rhombohedral Zr3NO (R-3, rhombohedral) / GGA-PBEsol / heat of formation: -2.0 eV atom⁻¹
tetragonal MgNiGa (I4mm, tetragonal) / PET-OMat-S (machine-learned potential) / heat of formation: -0.3 eV atom⁻¹
triclinic ZrTi2Pt2NiGe3 (P1, triclinic), P1 ordering, 50% unlike pairs / r2SCAN+rVV10 (remark: doubtful: it includes the strain energy of another functional's geometry) / heat of formation: -0.9 eV atom⁻¹
orthorhombic Sr4Pd3Sn (Pmm2, orthorhombic) / GGA-PBEsol / heat of formation: -0.6 eV atom⁻¹
orthorhombic Hf4TiCr (Amm2, orthorhombic) / PET-OMat-S (machine-learned potential) / heat of formation: 0.1 eV atom⁻¹
tetragonal VAl8 (I4/mmm, tetragonal) / HSE (remark: doubtful) / heat of formation: -0.1 eV atom⁻¹
orthorhombic Cu3AsS3Se (Ama2, orthorhombic) / WC (remark: doubtful: it includes the strain energy of another functional's geometry) / heat of formation: -0.2 eV atom⁻¹
monoclinic C8H6Se2 (P2_1/c, monoclinic) / r2SCAN+D3(BJ) / heat of formation: 0.1 eV atom⁻¹
cubic Ti2Cu6B (Fm-3m, cubic) / r²SCAN / heat of formation: 0.1 eV atom⁻¹
tetragonal GdCr2Ge2 (I4/mmm, tetragonal) / GGA-PBEsol / heat of formation: -0.4 eV atom⁻¹
tetragonal lead metastannate (PbSnO3) (P4/mbm, tetragonal) / r²SCAN / heat of formation: -1.6 eV atom⁻¹
AgAlS2 (P42/m) / PET-MAD-S 1.6 (machine-learned potential) / heat of formation: -0.8 eV atom⁻¹
Y3Co7Au2 (R-3m) / r²SCAN / heat of formation: -0.2 eV atom⁻¹
orthorhombic Ag3Cu (Pmmn, orthorhombic) / HSE / heat of formation: 0.1 eV atom⁻¹
trigonal Pb5SnS5Te (P3m1, trigonal) / LDA (remark: doubtful: it includes the strain energy of another functional's geometry) / heat of formation: -0.5 eV atom⁻¹
Cu2PtNiAl4 (Fmm2) / LDA (remark: doubtful: it includes the strain energy of another functional's geometry) / heat of formation: -0.6 eV atom⁻¹
orthorhombic Cd2Hg3S3Se2 (Imm2, orthorhombic) / SCAN (remark: doubtful: it includes the strain energy of another functional's geometry) / heat of formation: -0.4 eV atom⁻¹
monoclinic Pt2AgNiSi4 (Pm, monoclinic) / BLYP / heat of formation: -0.2 eV atom⁻¹
L12 TiPd3 / BLYP / heat of formation: -0.6 eV atom⁻¹; vs lab value: TiPd3 (P63/mmc): formation enthalpy = -260 kJ/mol, or -0.674 eV per atom
tetragonal K2MgCl2Br2 (I4/mmm, tetragonal) / GGA-PBEsol / heat of formation: -1.9 eV atom⁻¹
cubic Mg4Au8Al3Si (Pm-3m, cubic) / GGA-PBEsol / heat of formation: -0.4 eV atom⁻¹
Y2FeCoGe4 (P1) / N12 (remark: doubtful: it includes the strain energy of another functional's geometry) / heat of formation: -0.7 eV atom⁻¹
rhombohedral triiron tetrasulfide (Fe3S4) (R-3m, rhombohedral) / rVV10 / heat of formation: -0.3 eV atom⁻¹
Sc4RhCu2Sn (R-3m) / PET-OMat-S (machine-learned potential) / heat of formation: -0.6 eV atom⁻¹
trigonal Ta2GeSeTe (P3m1, trigonal) / vdW-DF-cx / heat of formation: -0.3 eV atom⁻¹
TiCuNiGa (F-43m) / HSE (remark: doubtful: it includes the strain energy of another functional's geometry) / heat of formation: -0.4 eV atom⁻¹
Cd6Be2Se5Te3 (P3m1) / r²SCAN / heat of formation: -0.6 eV atom⁻¹
orthorhombic Zn3HgSe2Te2 (Amm2, orthorhombic) / LDA (remark: doubtful: it includes the strain energy of another functional's geometry) / heat of formation: -0.4 eV atom⁻¹
tetragonal NbPt2Ni (I4/mmm, tetragonal) / HSE / heat of formation: -0.7 eV atom⁻¹
Mn4Rh4CuIr3Si4 (P-43m) / MACE-MPA-0 (machine-learned potential) / heat of formation: -0.5 eV atom⁻¹
cubic MgCoIrSn (F-43m, cubic) / rSCAN / heat of formation: -0.2 eV atom⁻¹
orthorhombic MnNi3Co2 (Amm2, orthorhombic) / r²SCAN (remark: doubtful) / heat of formation: 0.0 eV atom⁻¹